| crystal | symmetry | case | theory | result | measured |
|---|---|---|---|---|---|
| Cu₂Ba₃Rb₂Sb₂S₁₀ | C2/m, no. 12 | - | r²SCAN | a 16.06 angstrom; lattice parameter b 7.408 angstrom; cell parameter along the c axis 9.308 angstrom | - |
| Sc2RhIn8 | P4/mmm | - | GGA-PBEsol | a 4.507 angstrom; cell parameter along the c axis 11.71 angstrom | - |
| SnIn₂Ag₅ | Pmmm, no. 47 | zinc on the indium site, doped with 25% zinc | r²SCAN | a 4.250 angstrom; lattice parameter b 4.248 angstrom; cell parameter along the c axis 8.454 angstrom; ⟨d⟩ from the doped site to its 12 NNs 2.951 angstrom; change in average atomic volume -2.973 % | - |
| ZrCoZn | P-62m | - | GGA-PBEsol | a 6.776 angstrom; cell parameter along the c axis 3.364 angstrom; mass per unit volume 8.027 g cm⁻³; average nearest-neighbour interatomic distance 2.531 angstrom; average distance between Zn and its 12 nearest neighbours 2.785 angstrom | - |
| Na2ScCrSe4 | P2/m | Cl substituting for Se (next to 1 Cr, 3 Na and 2 Sc), 1 in 16 | r²SCAN | a 6.686 angstrom; lattice parameter b 3.841 angstrom; cell parameter along the c axis 7.214 angstrom; ⟨d⟩ from the doped site to its 6 NNs 2.863 angstrom; change in average atomic volume 0.365 % | - |
| cubic Hf₃N₄ | I-43d, no. 220 | chromium on the hafnium site, site fraction 1/12 | r²SCAN | a 6.697 angstrom; ⟨d⟩ from the doped site to its 8 NNs 2.298 angstrom; change in average atomic volume -0.438 % | - |
| CuYMg₄ | Cmmm, no. 65 | cadmium on the magnesium site (site 2 of 6), site fraction 1/32 | r²SCAN | a 13.44 angstrom; lattice parameter b 20.07 angstrom; cell parameter along the c axis 3.910 angstrom; ⟨d⟩ from the doped site to its 12 NNs 3.211 angstrom; change in average atomic volume -0.263 % | - |
| Mn₃B₄ | Immm, no. 71 | - | GGA-PBEsol | a 2.917 angstrom; lattice parameter b 2.933 angstrom; cell parameter along the c axis 12.62 angstrom; mass per unit volume 6.397 g cm⁻³; average nearest-neighbour interatomic distance 1.904 angstrom; shortest interatomic distance d_min 1.702 angstrom | a = 2.96, b = 3.032, c = 12.86 Å (diffraction, on the paper's own axes), density = 6.12 g/cm³ |
| rhombohedral NbLiO₃ | R3c, no. 161 | arsenic on the lithium site, site fraction 1/8 | r²SCAN | a 5.227 angstrom; cell parameter along the c axis 13.92 angstrom; ⟨d⟩ from the doped site to its 6 NNs 2.130 angstrom; change in average atomic volume 3.777 % | - |
| Ta2ZnBr6 | C2/m | - | r2SCAN+D3(BJ) | a 14.79 angstrom; lattice parameter b 3.538 angstrom; cell parameter along the c axis 8.915 angstrom; mass per unit volume 6.906 g cm⁻³; average nearest-neighbour interatomic distance 2.580 angstrom; β (conventional cell) 110.9 ° | - |
| Ni₂HfSi₂ | I4/mmm, no. 139 | bismuth on the hafnium site, site fraction 1/5 | r²SCAN | a 3.798 angstrom; cell parameter along the c axis 9.549 angstrom; ⟨d⟩ from the doped site to its 16 NNs 3.012 angstrom; change in average atomic volume 3.226 % | - |
| Sn₅Cu₆Au | Pm, no. 6 | indium on the tin site (site 4 of 5), site fraction 1/10 | r²SCAN | a 4.096 angstrom; lattice parameter b 5.019 angstrom; cell parameter along the c axis 10.72 angstrom; ⟨d⟩ from the doped site to its 6 NNs 2.685 angstrom; change in average atomic volume -0.172 % | - |